We ran r2SCAN+rVV10 on NbCo2Pt (P4/mmm) and found that its crystal density is 12.91 g/cm^3, its energy above the lowest-energy combination of other phases is 70 meV per atom, its cohesive energy is 6.01 eV/atom and its density of states at the Fermi level is 0.28 per eV per atom.
When PaRbS3 (C2/m) is calculated with r2SCAN, the net magnetic moment μ is 0.00 Bohr magnetons per atom.
We ran r2SCAN on BeCr2O4 (Pnma) and found that its heat of formation is -2.60 eV/atom.
When Ni2CaSi (R-3m) is calculated with r2SCAN, the volume is 14.7 Å³/atom. Experimentally, Ni2CaSi (P63/mmc) has a volume of 17.16 Å³/atom (diffraction).